Computed values

compound	space group	case	theory	remark	highest-frequency Γ mode without LO–TO splitting [cm⁻¹]	experimental value
tetragonal ordered Hf₀.₇₅Zr₀.₂₅O₂	P4̄2m	-	DFT-PBEsol	without LO-TO splitting	711	-
hexagonal MgTe	P6₃mc	-	DFT-PBE	without LO-TO splitting	270	-
2H-GaAs	-	-	r2SCAN+D3(BJ)-ATM	without LO-TO splitting	270	GaAs (P63mc): highest zone-centre phonon = 267 cm⁻¹ (nanostructure, Raman scattering at room temperature)
ReO3-type WO₃	-	ε_[110] = -1%, uniaxial	DFT-PBEsol	without LO-TO splitting	581	-
half-Heusler AuMnSb	-	-	PET-OMat-S (machine-learned potential)	not the ground state; without LO-TO splitting	131	-
trigonal Te	P3121	-	DFT-PBEsol	without LO-TO splitting	126	highest zone-centre phonon = 142 cm⁻¹ (Raman)
trigonal InAl₂As₃	P3m1	ε_[0001] = +1.6%, uniaxial	SevenNet-l3i5 (machine-learned potential)	without LO-TO splitting	334	-
rhombohedral TlVC₂	R3m	-	PET-OMat-S (machine-learned potential)	without LO-TO splitting	821	-
wurtzite LiCl	-	-	PBE+D3	without LO-TO splitting	385	LiCl (Fm-3m): highest zone-centre phonon = 201 cm⁻¹ (film, far-infrared transmission)
rhombohedral ordered PbS₀.₅Se₀.₅	R3̄m	-	DFT-PBE	without LO-TO splitting	182	-
tetragonal ordered Sn₀.₅Ge₂.₅V₂	I4̄	-	PET-OMAD-S (machine-learned potential)	without LO-TO splitting	319	-
zinc-blende AlSb	-	ε_[110] = -1.6%, uniaxial	DFT-PBEsol	without LO-TO splitting	315	unstrained AlSb (F-43m): highest zone-centre phonon = 319 cm⁻¹ (infrared reststrahlen reflectivity)
YAlO3	R-3c	-2.4% uniaxial strain along [0001]	DFT-PBEsol	without LO-TO splitting	778	-
rock-salt BaS	Fm3̄m	-	DFT-PBEsol	without LO-TO splitting	147	highest zone-centre phonon = 150 cm⁻¹ (infrared reflection TO mode)
B2 ScRu	Pm3̄m	(001) in-plane biaxial strain of -1.5%	CHGNet 0.3.0 (machine-learned potential)	without LO-TO splitting	111	-
trigonal ordered Si₀.₅Ge₀.₅	P3m1	(0001) in-plane biaxial strain of +0.75%	DFT-PBEsol	without LO-TO splitting	467	Si0.5Ge0.5 (diamond-type random alloy, Fd-3m): highest zone-centre phonon = 490 cm⁻¹ (film, 300 K, Raman scattering)
hcp Ru	P6₃/mmc	-	GFN1-xTB (tight binding)	without LO-TO splitting	197	-
trigonal Ga₂AlN₃	P3m1	-	DFT-PBEsol	without LO-TO splitting	746	-
trigonal VSi₂C₂Sn	P3m1	-	MACE-MPA-0 (machine-learned potential)	without LO-TO splitting	759	-
La2NiP2Se	P-6m2	-	MACE-MPA-0 (machine-learned potential)	without LO-TO splitting	425	-
NaCl-type LaAs	-	-	revPBE	without LO-TO splitting	119	-
B4 ZnO	-	ε_[112̄0] = +1%, uniaxial	DFT-PBE	without LO-TO splitting	509	ZnO (P63mc): highest zone-centre phonon = 552 cm⁻¹ (the silent B1 mode, at 10 K, by inelastic neutron scattering, on a single crystal)
trigonal Cd₂PI	P3m1	ε_[112̄0] = +1%, uniaxial	DFT (LDA)	without LO-TO splitting	304	-
trigonal MoRhIr₂	P3m1	-	SevenNet-0 (machine-learned potential)	without LO-TO splitting	228	-